First-principles data

compound; symmetry; case; functional; remark; result; lab value
As2Ir2O7; Fd-3m; -; MS1; -; ΔH_f -0.75 eV per atom; -
PtCo3Al4; Im-3m; -; LDA; -; mean atomic volume 11.8 Å³ per atom; -
Re3Ru; Imm2; -1.2% uniaxial strain along [001]; r2SCAN; -; "electronic DOS in a window of about ±0.2 eV centered on the Fermi energy 0.684 states/eV per atom; mean Fermi speed 5.182 10⁵ m/s; strain energy per atom 3.418 meV per atom; uniaxial stress (+ tensile, − compressive) -6.286 GPa"; -
Sc2BC2; I4/mmm; +0.75% biaxial strain in the (001) plane; MACE-MPA-0 (machine-learned potential); without LO-TO splitting; highest optical phonon frequency at Γ 1326 1/cm; -
La5P4Sb; Immm, orthorhombic; -; r2SCAN; -; electronic DOS in a window of about ±0.2 eV centered on the Fermi energy 0.064 states/eV per atom; -
IrCu5; R32, rhombohedral; (10-10) in-plane biaxial strain of -1.5%; HSE12s; -; "electronic DOS in a window of about ±0.2 eV centered on the Fermi energy 0.273 states/eV per atom; strain energy per atom 3.804 meV per atom; average in-plane stress (σ_xx + σ_yy)/2 (tensile > 0) -3.227 GPa"; -
C9H5N; P-1, triclinic; pressure: 1 GPa; r²SCAN+D4; -; mean atomic volume 10.1 Å³ per atom; C9H5N (P-1) at ambient pressure: volume = 11.28 Å³/atom (120 K, diffraction)
manganese(II) chloride; P21, monoclinic; using the CrCl2 cell parameters; HSE06; -; largest atomic spin magnetic moment 4.594 μB; -